Simulation summary

With vdW-DF-cx, we obtain for SnOsSe (No. 31) a lowest optical-branch frequency at the BZ center (negative for an imaginary mode) of 83.62 1/cm.
As measured, unstrained AlAs (zinc blende, F-43m) has a highest zone-centre phonon of 363 cm⁻¹ (Raman). With AM05, we obtain for wurtzite aluminium arsenide (No. 186) (-3% biaxial strain parallel to (10-10), zero out-of-plane strain) (remark: without LO-TO splitting) a highest optical phonon frequency at Γ of 388 1/cm.
With HSE03, we obtain for manganese metastannate (MnSnO3) (No. 148) (lattice parameters set to MnGeO3 values) a calculated E_gap of 2.27 eV.
Calculations on MnCdSe2 (No. 8) (+0.75% [001] uniaxial strain) with GGA-PBEsol yield an average volume per atom of 25.9 Å^3/atom.
With RPBE, we obtain for Sr2BaP2O8 (No. 166) a calculated min. direct gap of 5.644 eV.
Calculations on Ti3C2Si MAX phase (ε_biax = +1.6% in the (0001) plane) with GGA-PBE yield a DOS near E_F (about ±0.4 eV) of 0.318 states/eV per atom, a strain energy of 6.401 meV atom⁻¹ and an avg. in-plane stress (+ = tension) of 6.015 GPa.
Calculations on HgCdSTe (No. 156) (ε_biax = +2% in the (0001) plane) with GGA-PBEsol yield an average volume per atom of 30.4 Å^3/atom.
Calculations on NiAs-type IrSn (P63/mmc) with RPBE yield a DOS near E_F (about ±0.2 eV) of 0.421 states/eV per atom and an average v_F of 7.121 10⁵ m/s.
Measurements on unstrained La4Sb3 (I-43d) find a volume of 32.08 Å³/atom (diffraction). Calculations on La4Sb3 (No. 220) (-1.6% [111] uniaxial strain) with PET-OMAD-S (machine-learned potential) yield an average volume per atom of 31.4 Å^3/atom.
Calculations on anhydrous lithium hydroxide (LiOH) (No. 129) (-1.6% [110] uniaxial strain) with r2SCAN+D3(BJ) yield a static relative permittivity of 6.5.
With GGA-PBEsol, we obtain for MnIr (No. 221) (lattice parameters set to IrAl values) a mean NN distance of 2.592 Å and a mean distance between the manganese site and the 8 closest atoms of 2.592 Å.
Calculations on a sheet of GeBi2Te4 with GGA-PBEsol (remark: doubtful) yield an ionization potential (IP) of 4.65 eV.
Calculations on a sheet of CdMnCl4 (+2% uniaxial strain in its plane, at right angles to a shortest lattice vector) with PBE+U yield a calculated E_gap of 3.58 eV.
Calculations on ordered In0.25Al0.75N (No. 156) with GGA-PBE yield a static relative permittivity of 10.0.
Calculations on TiPbLiH6 (No. 216) with GGA-PBE yield a density of 4.260 g/cm^3, a mean NN distance of 1.933 Å, an a of 7.477 Å and a mean distance between the lead site and the 12 closest atoms of 2.644 Å.
With r²SCAN, we obtain for an atomically thin sheet of TaAsCl (uniaxial Δa/a_0 = +3.2%, with a the shortest lattice vector) (remark: doubtful: the cells may differ in a second way, such as a distortion that only some of them made, so their differences needn't come from the stated change) a work function Φ of 5.42 eV.
With revTPSS, we obtain for AlLaSi (No. 109) an average volume per atom of 22.4 Å^3/atom.
Calculations on Ni2CoCu (No. 166) with EAM (force field) yield a bulk elastic modulus of 161 GPa.
With vdW-DF-cx, we obtain for Pb2GaSbO6 (P4/mmm) (remark: doubtful: it includes the strain energy of another functional's geometry) a formation energy per atom of -1.40 eV per atom.
In the lab, HfTiCN (alloy, Fm-3m) shows a Poisson's ratio of 0.21 (sound velocity). Calculations on HfTiCN (No. 123) with GGA-PBEsol yield an elastic constant C13 of 109.3 GPa, an elastic constant C33 of 662.9 GPa, an elastic constant C44 of 187.0 GPa, a VRH Poisson's ratio of 0.200, a longitudinal acoustic velocity (polycrystalline average) of 7.483 km/s and a v_t (polycrystal) of 4.585 km/s.
With GGA-PBEsol, we obtain for SnFe6Ge2Si3 (No. 156) an average volume per atom of 13.7 Å^3/atom.
Calculations on iron monoantimonide (FeSb) (No. 194) (spins antiparallel between neighbouring (10-10) planes) with WC yield a DOS near E_F (about ±0.4 eV) of 0.839 states/eV per atom and a max. atomic spin moment m_s of 1.447 μ_B.
With PET-OMat-S (machine-learned potential), we obtain for a sheet of C (+2.4% biaxial strain in its plane) a strain energy of 36.64 meV atom⁻¹ and an average in-plane stress (tensile positive) of 8.748 N/m.
With GGA-PBEsol, we obtain for CoK2I4 (No. 11) (ε_biax = -0.8% in the (001) plane) an a of 7.474 Å, a b lattice parameter of 7.849 Å, a cell length c of 9.775 Å, a density of 3.949 g/cm^3, a mean NN distance of 2.812 Å and a minimum distance from Co to its nearest neighbors of 2.533 Å.